DFT results

When Sr replacing Ba in BaPtSi3 (I4mm) (1 out of 5) is calculated with r2SCAN+SOC, the density of states within about 0.4 eV of the Fermi level is 0.307 states/eV per atom.
As measured, SnSe (orthorhombic (GeS-type, Pnma)) has an ionisation energy of 4.92 eV ((100) face, XPS secondary cut-off). When the (001) surface plane of NaCl-type tin selenide (9.0 Å thick layer) is calculated with r2SCAN meta-GGA, the ionization potential is 4.17 eV.
In experiments on Ni (Fm-3m), the mean surface energy is 2.385 J/m² (high temperature, printed temperature unit doubtful). When the (001) surface plane of nickel (Fm-3m) (8.8 Å thick layer) is calculated with PET-OMat-S (machine-learned potential), the surface energy is 2.44 J/m2.
We ran DFT (PBE) on Bi substituting for As (site 1 of 2) in Ga3PAs2 (P3m1) (under +0.5% of biaxial strain in the (0001) plane ({111} on the underlying cubic axes), 12.5% Bi) and found that its computed gap between filled and empty levels is 0.031 eV.
Experiment gives ZrO2 (tetragonal, P42/nmc) a mean surface energy of 0.9 J/m² (nanostructure, surface enthalpy, nanocrystalline samples, area from XRD crystallite size, oxide melt solution calorimetry). We ran DFT (PBE) on the (100) surface of ZrO2 (P42/nmc) (5.4 Å film) (remark: doubtful: it includes the strain energy of another functional's geometry) and found that its surface energy is 1.59 J/m2.
We ran DFT-LDA on the (10-10) surface plane of NiAs-type titanium monosulfide (13.8 Å thick layer) and found that its density of states within about 0.2 eV of the Fermi level is 0.863 states/eV per atom.
We ran B3LYP+D4 on a neutral As monovacancy (site 6 of 7) in Ga4Al3As7 (R3m) (calculated in a cell of 56 atoms) (remark: doubtful) and found that its net spin moment of the cell is 0.500 μB and its largest spin moment on one atom is 0.055 μB.
When P replacing N in Ti2CN (R-3m) (with 25% phosphorus) is calculated with DFT-LDA, the density of states within about 0.4 eV of the Fermi level is 0.354 states/eV per atom.
We ran r2SCAN meta-GGA on neutral Ni on the Si site in CoNiSi4 (P4/mmm) (calculated in a cell of 24 atoms) and found that its density of states within about 0.4 eV of the Fermi level is 0.344 states/eV per atom.
We ran HSE06 hybrid DFT on a sheet of WSSe (remark: doubtful) and found that its electron affinity is 3.96 eV.
We ran PET-MAD-S 1.6 (machine-learned potential) on a sheet of Pt3Se2S4 and found that its formation energy is -0.45 eV/atom.
When a neutral W monovacancy (site 3 of 3) in W3MoS8 (Pmm2) (calculated in a cell of 24 atoms) is calculated with r2SCAN+rVV10, the computed gap between filled and empty levels is 0.000 eV.
Experimentally, bulk AlP (phase not stated) has a smallest direct gap of 3.62 eV (77 K). When the (10-10) surface plane of wurtzite aluminum phosphide (10.0 Å thick layer) is calculated with optB88-vdW, the computed smallest direct gap is 2.027 eV.
We ran SevenNet-0 (machine-learned potential) on a neutral Te monovacancy (next to 2 La and 4 Te) in a sheet of LaYTe6 (relative to the pure elements, supercell of 32 atoms) and found that its formation energy is 0.46 eV.
We ran DFT (PBEsol) on the (100) surface plane of W3Ge2Si4 (C2/m) (16.0 Å thick layer) and found that its work function is 4.53 eV.
When RbLi2Au3 (P-3m1) is calculated with r2SCAN+SOC, the density of states within about 0.4 eV of the Fermi level is 0.256 states/eV per atom.
We ran DFT-LDA on WMo3 (Cmmm) and found that its density of states within about 0.4 eV of the Fermi level is 0.624 states/eV per atom.
We ran MACE-MPA-0 (machine-learned potential) on PtCu4 (R-3m) and found that its bulk modulus is 157 GPa.
We ran DFT (PBEsol) on neutral As on the P site (site 3 of 3) in Ga2AsP (P3m1) (relative to the pure elements, supercell of 36 atoms) and found that its formation energy is 0.16 eV.
We ran r2SCAN meta-GGA on a sheet of InGaSeTe (R3m) (2 layers) and found that its hole mass (harmonic mean over directions) is 2.593 m_e.
In the lab, Pd (fcc, Fm-3m) shows a mean surface energy of 2.1 J/m². We ran PET-OMat-S (machine-learned potential) on the (111) surface plane of palladium (Fm-3m) (6.8 Å thick layer) and found that its surface energy is 1.28 J/m2.
When a neutral Al monovacancy (site 2 of 3) in GaAl3B2N6 (Cm) (calculated in a cell of 36 atoms) is calculated with DFT-LDA (remark: doubtful: the moment doesn't fit the electron count, so bands are partly filled on this k-mesh), the computed widest gap near the Fermi level is 2.459 eV and the computed gap between filled and empty levels is 0.000 eV.
When BaPbTiSnO6 (F-43m) is calculated with DFT-LDA (remark: doubtful: it includes the strain energy of another functional's geometry), the energy of mixing from Ba2TiSnO6 and Pb2TiSnO6 in the Fm-3m structure is -0.725 meV/atom.
We ran r2SCAN meta-GGA on P replacing O (site 1 of 4) in aluminum tantalate (C2/m) (1 out of 24) (remark: doubtful: it includes the strain energy of another functional's geometry) and found that its substitution energy is 8.76 eV.